r2SCAN predicts that CoFeMg8O10 (space group Cm, #8) has a net moment of 0.35 μB per atom. LDA predicts that GeSiSn2 (space group Cm, #8) (uniaxial strain ∥ [100]: +1.6%) has a density of states within about 0.4 eV of the Fermi level of 0.073 states/eV per atom. HSE06@PBE predicts that AlGaNP (space group Pmc2_1, #26) (ε_biax = +0.75% in the (001) plane) has a calculated smallest direct gap of 1.094 eV. PET-OMAD-S+D3(BJ) (machine-learned potential) predicts that InAlSb2 (space group P3m1) (-0.5% biaxial strain in the (0001) plane) has a lowest optical phonon at the zone centre (negative if imaginary) of 35.75 cm⁻¹. LDA predicts that Al3B3PSb5 (space group P3m1, #156) has an energy of formation of 0.20 eV per atom. WC predicts that Li2CuCl3 (space group P-3m1) (at 3 GPa) has a volume of 15.5 Å³ per atom. LDA gives BaTl2 (space group P6_3/mmc, #194) a calculated band gap of 0.00 eV. PET-OMat-S (machine-learned potential) predicts that O6Pb2ScTa (space group Amm2, #38) (ε_biax = +2% in the (001) plane) has a lowest optical phonon at the zone centre (negative if imaginary) of 33.87 cm⁻¹. MACE-MPA-0 (machine-learned potential) predicts that InGaAl2O6 (space group R3) (remark: without LO-TO splitting) has a top optical phonon of 670 cm⁻¹. PBE+D3(BJ) predicts that CdCl2 (space group R-3m) (remark: without LO-TO splitting) has a top optical phonon of 222 cm⁻¹. PBE gives iron monoxide (FeO) (space group Fm-3m, #225) (initial structure: I4/mmm) a density of states within about 0.2 eV of the Fermi level of 0.680 states/eV per atom, a spin polarisation near the Fermi level of -99.39 %, a largest spin moment on one atom of 3.618 μB and an energy relative to the rocksalt structure of 0.05 meV/atom. Experimentally, it has an ordered moment of 4.03 μB (for Fe, for the composition Fe₀.₉₉O, at 8 K, by neutron diffraction, on a powder). PBEsol predicts that a sheet of TiSeTe (on the lattice of HfSeTe) has a mean distance to the nearest neighbour of 2.635 Å, a height between the outermost atoms of 3.059 Å and a mean distance from the Ti site to its 6 nearest neighbours of 2.680 Å. PBE gives CdS4Sn3 (space group R-3m, #166) (uniaxial strain ∥ [0001]: -1.5%) a lattice constant a of 4.108 Å, a lattice constant c of 39.16 Å, a density of 5.193 g/cm³, a mean distance to the nearest neighbour of 2.864 Å, a shortest distance from Cd to its first shell of neighbours of 2.794 Å and a longest distance from Cd to its first shell of neighbours of 2.794 Å. HSE06@PBE predicts that AlAs4In3 (space group Pm, #6) has a calculated smallest direct gap of 0.808 eV. PBE predicts that a 2D form of strontium monoxide (SrO) has a hole mass (harmonic mean over directions) of 0.595 m_e. LDA gives Mg3O5Zn2 (space group R-3m, #166) (uniaxial [0001] strain of +3%, laterally clamped) a mean electron mass of 0.27 electron masses. r2SCAN+rVV10 predicts that Nb2ReV (space group P2/m, #10) (remark: doubtful: it includes the strain energy of another functional's geometry) has an energy of formation of -0.14 eV per atom. PBEsol predicts that Ag2InO4Sc (space group P-3m1, #164) has a bulk modulus of 131 GPa. r2SCAN predicts that AlO6ScY2 (space group P4/mmm, #123) (remark: doubtful: it includes the strain energy of another functional's geometry) has an energy of formation of -3.43 eV per atom. PET-OMat-S (machine-learned potential) gives Ge5Si4Sn (space group I-4, #82) (uniaxial [001] strain of +1.6%, laterally clamped) an energy relative to the unstrained cell of 1.992 meV/atom and a uniaxial stress, positive in tension of 1.723 GPa. PBEsol predicts that bismuth scandium oxide (BiScO3) (space group R-3c, #167) (remark: without LO-TO splitting) has a top optical phonon of 673 cm⁻¹. PBEsol gives Fe3NiO (space group Pm-3m, #221) a density of 7.712 g/cm³, a mean distance to the nearest neighbour of 2.023 Å, a lattice constant a of 3.736 Å and a mean distance from the O site to its 6 nearest neighbours of 1.868 Å. PET-OMAD-S (machine-learned potential) gives epsilon-Ag3Sn (space group Pmmn) (-0.75% biaxial strain in the (001) plane) an energy relative to the unstrained cell of 0.701 meV/atom and a mean in-plane stress, positive in tension of -0.836 GPa. PBEsol predicts that a 2D form of GaSSeTl (remark: doubtful) has an ionization potential of 5.61 eV. Tersoff (force field) gives lonsdaleite germanium (uniaxial strain ∥ [11-20]: -0.5%) a lowest optical phonon at the zone centre (negative if imaginary) of 111.2 cm⁻¹. PET-MAD-S 1.6 (machine-learned potential) gives Si8TaW3 (space group C2/m, #12) a volume of 13.6 Å³ per atom. LDA predicts that chalcopyrite zinc silicon diarsenide (space group I-42d, #122) has a calculated band gap of 1.09 eV. Experimentally, it has a band gap of 1.7 eV (chalcopyrite, 298 K). AM05 predicts that AgI2Tl (space group I4/mcm, #140) (ε_biax = +0.5% in the (001) plane) has a calculated band gap of 1.26 eV. SCAN gives BaO2 (space group Pnma) an energy of formation of -2.16 eV per atom. When BaO2 (tetragonal, I4/mmm) is measured, the formation enthalpy is -630 kJ/mol (298 K). PBEsol predicts that half-Heusler ErNiSb (space group F-43m, #216) (ε_biax = -1.5% in the (001) plane) has a mean Fermi velocity of 0.513 10⁵ m/s, a spin polarisation near the Fermi level of -92.67 %, a largest spin moment on one atom of 2.636 μB and a mean in-plane stress, positive in tension of -3.378 GPa. LAK gives Pb2HgH6 (space group I4/mmm) (remark: doubtful: it includes the strain energy of another functional's geometry) an energy of formation of 0.53 eV per atom. MACE-MPA-0 (machine-learned potential) predicts that AlN2Sc (space group I4_1/amd, #141) has a volume of 10.0 Å³ per atom.